In experiments on Zn2As2O7 (C2/c), the volume is 12.13 Å³/atom (240 K, diffraction). HSE06 hybrid DFT gives Zn2As2O7 (space group #227) an average volume per atom of 9.6 Å^3/atom. r2SCAN meta-GGA predicts that the (3 1 2) surface of Ti2Si (space group #140) has a surface formation energy of 2.35 J m-2. r2SCAN meta-GGA gives Th3SiBi2 (space group Fddd) a ΔHf of -0.81 eV per atom. HSE06 hybrid DFT gives Cu2SiSe3 (space group #9) a calculated VBM–CBM gap of 1.45 eV.